Experimentally, Rh (Fm-3m) has a volume of 13.75 Å³/atom (diffraction). At the LDA level, hexagonal close-packed Rh shows a volume of 13.3 Å³/atom.
According to r²SCAN, ZrCo₃Ge₂Si₂ in Pm has a volume of 13.7 Å³/atom.
When SrNb2O6 (P21/c) is measured, the volume is 13.18 Å³/atom (diffraction). According to r²SCAN, SrNb₂O₆ in Pbcn has a volume of 13.5 Å³/atom.
Experiment gives unstrained Ni2Si (Pnma) a volume of 10.87 Å³/atom (diffraction). According to HSE06, delta-Ni₂Si (+1% uniaxial strain along [010]) has a volume of 10.7 Å³/atom.